Simulation summary

Formula & Symmetry & Theory & Mean atomic volume [A^3/atom] & experiment \\
\hline
α-lanthanum(III) sulfide & - & DFT-r2SCAN & 25.2 & volume = 25.78 Å³/atom (diffraction) \\
stibnite-type bismuth trisulfide & - & PET-OMATPES (a learned potential that was trained on r²SCAN), at its own relaxed structure and not DFT's & 25.8 & volume = 24.91 Å³/atom (diffraction) \\
LiAlO2 & P41212 & r²SCANh & 10.3 & volume = 10.52 Å³/atom (diffraction) \\
Bi$_2$I$_4$O$_{13}$ & P2$_1$2$_1$2$_1$ & r²SCANh & 15.8 & volume = 15.62 Å³/atom (163 K, diffraction) \\
CdCl$_2$ (cadmium dichloride) & R-3m & DFT-HSE06 & 28.4 & volume = 24.94 Å³/atom (diffraction) \\
Ba$_3$Dy$_2$P$_4$S$_{16}$ & Pbcn & HSE06+D3 & 23.7 & volume = 24.72 Å³/atom (293 K, diffraction) \\
GdRh2 & Fd-3m & PET-OMat (a learned potential that was trained on PBE), at its own relaxed structure and not DFT's & 18.1 & - \\
NbBr$_5$ (niobium(V) bromide) & P-1 & r²SCAN+D3 & 31.1 & volume = 30.28 Å³/atom (215 K, diffraction) \\
EuPd2Si2 & I4/mmm & PBE0 & 18.0 & - \\
D022 tantalum trialuminide & - & DFT-HSE06 & 15.7 & volume = 15.75 Å³/atom (293 K, diffraction) \\
filled skutterudite LaRu$_4$P$_{12}$ & - & PBEsol, at 300 K with vibrations, on the crystal relaxed again in that & 15.3 & - \\
CdSb-type zinc monoarsenide & - & r²SCAN+D4 & 19.2 & volume = 19.49 Å³/atom (300 K, diffraction) \\